{"compound": "tetragonal potassium copper chloride KCuCl2", "space_group": "I-42d, no. 122", "method": "HSE12+SOC", "calculated min. direct gap [eV]": 3.515, "directional harmonic mean hole mass ⟨1/m_h*⟩⁻¹ [m_0]": 2.016}
{"compound": "tetragonal lithium mercury gallium telluride LiHg2GaTe4", "space_group": "I-42m, no. 121", "method": "revM06", "calculated min. direct gap [eV]": 2.547}
{"compound": "O1-NiO2", "space_group": "P-3m1", "system": "+3.6% shear strain between [1-100] and [0001]", "method": "LDA", "remark": "doubtful: it relaxed to a cell whose proportions differ from the given one's by over 8%", "calculated min. direct gap [eV]": 0.854}
{"compound": "wurtzite GaP", "space_group": "P63mc", "experimental value": "GaP (P63mc): band gap 2.19 eV (nanostructure, film, 10 K, photoluminescence excitation)", "method": "LDA", "calculated min. direct gap [eV]": 1.274}
{"compound": "rhombohedral B2PSb", "space_group": "R3m, no. 160", "method": "DD-RSH-CAM", "calculated min. direct gap [eV]": 1.726}
{"compound": "trigonal SnGe5Se5Te", "space_group": "P3m1, no. 156", "system": "under 0.5 GPa pressure", "method": "HSE06", "calculated min. direct gap [eV]": 0.669}
{"compound": "orthorhombic Hf3SiO8", "space_group": "Immm, no. 71", "method": "DD-r²SCANH", "calculated min. direct gap [eV]": 5.402}
{"compound": "TiSiO4", "space_group": "P2/c", "method": "rVV10", "calculated min. direct gap [eV]": 2.667}
{"compound": "orthorhombic Cu2ZnSiS2Se2", "space_group": "Fmm2, no. 42", "system": "under biaxial strain of -2% in the (001) plane", "method": "DD-r²SCANH", "calculated min. direct gap [eV]": 2.261}
{"compound": "orthorhombic cesium gold calcium telluride CsAuCaTe2", "space_group": "Cmme, no. 67", "method": "r²SCANh", "calculated min. direct gap [eV]": 2.794}
{"compound": "monoclinic Ga2Ge2O7", "space_group": "C2/m, no. 12", "method": "HSE06", "calculated min. direct gap [eV]": 4.597}
{"compound": "orthorhombic GaAl2PBi2", "space_group": "Imm2, no. 44", "system": "in the unit cell of GaAl2PSb2", "method": "HSE06", "calculated min. direct gap [eV]": 0.477}
{"compound": "hexagonal lithium niobium oxide LiNbO2", "space_group": "P63/mmc, no. 194", "system": "uniaxial strain ε = -3% along [11-20]", "method": "HSE06", "calculated min. direct gap [eV]": 2.213}
{"compound": "Cs2KNaOI2", "space_group": "Immm", "system": "+2.4% biaxial strain in the (001) plane", "method": "LDA (VWN)", "calculated min. direct gap [eV]": 1.328}
{"compound": "orthorhombic Ga2Al3P4As", "space_group": "Imm2, no. 44", "system": "under 8 GPa pressure", "method": "r²SCAN+rVV10", "calculated min. direct gap [eV]": 1.721}
{"compound": "monoclinic sodium bismuth fluoride Na5BiF8", "space_group": "C2/m, no. 12", "method": "HSE12s+SOC", "calculated min. direct gap [eV]": 5.764}